Simulation summary

According to DFT-PBE, CdTi3C [Pm-3m] (remark: without LO-TO splitting) has a highest optical phonon frequency at Γ of 640 cm^-1.
According to DFT-PBEsol, AlBP2 [R3m] (-1% uniaxial strain along [11-20]) has an a of 3.504 Å, a unit-cell parameter c of 17.90 Å, a theoretical density of 2.627 g/cm3, an average distance from each atom to its closest neighbor of 2.073 Å, a minimum first-shell coordination distance d_min of B of 1.966 Å and a first-shell B bond distance (max.) of 2.117 Å.
According to DFT-PBEsol, HfSiC2 [R3m] (ε_biax = -2.4% in the (0001) plane) has a lowest Γ-point phonon frequency excluding acoustic modes (imaginary reported as negative) of 111.5 cm^-1.
According to PBEsol+D3(BJ), SnAg2Au [P-3m1] has an E_form of 0.02 eV/atom.
At the DFT-PBEsol level, full-Heusler Ga2RhLi shows an a of 5.991 Å, a theoretical density of 7.702 g/cm3 and an average distance from each atom to its closest neighbor of 2.594 Å. Experiment gives Ga2RhLi (Fm-3m) a = 6.007 Å (diffraction).
According to DFT-PBEsol, α-titanium (ε_biax = -1.2% in the (0001) plane) has an out-of-plane strain normal to (0001) of 1.056 %.
At the WC level, CaF2-type cobalt disilicide shows a D(E) averaged from about 0.2 eV below to about 0.2 eV above EF of 0.336 states/eV per atom and an average band velocity magnitude at EF of 7.604 10⁵ m/s.
According to GFN1-xTB (tight binding), AgCl [P63mc] has a total energy with respect to the NaCl-type structure of -41.15 meV/atom.
At the TASK level, 2H-NbLiS2 shows a calculated Eg^dir of 1.845 eV.
At the DFT-PBE level, RhO2 [P42/mnm] shows a cell volume per atom of 10.7 Å3/atom.
At the DFT-PBEsol level, rock-salt SrS [Fm-3m] shows a highest zone-center phonon frequency of the computed cell of 217.9 cm^-1.
According to DFT-PBEsol, PtRe [Pmma] has an E_form of -0.08 eV/atom.